First-principles data

- trigonal In4Te2SeS [P3m1]: PET-OMAD-S+D3(BJ) (machine-learned potential) volume per atom 29.4 A^3/atom
- R8 elemental silicon: GFN1-xTB (tight binding) volume per atom 19.9 A^3/atom; vs experimental value: Si (Fd-3m): volume 20.02 Å³/atom (298 K, diffraction)
- monoclinic WSiC2 [Cm], +0.5% uniaxial deformation along [100]: DFT-PBEsol volume per atom 11.5 A^3/atom
- orthorhombic HfZrTi2Ge4Si4 [C222]: DFT (r2SCAN) volume per atom 16.0 A^3/atom
- cubic AgNi2Al [F-43m], P = 12 GPa: LAK volume per atom 12.6 A^3/atom
- triclinic ZrHfTi2O8 [P-1]: DFT-PBE volume per atom 11.8 A^3/atom
- monoclinic In4GaAs2Sb3 [Cm], +1.5% (100) biaxial strain: DFT-PBEsol volume per atom 31.3 A^3/atom
- trigonal Al3As2Sb [P3m1], +1.5% (10-10) biaxial strain: r²SCAN+rVV10 volume per atom 25.3 A^3/atom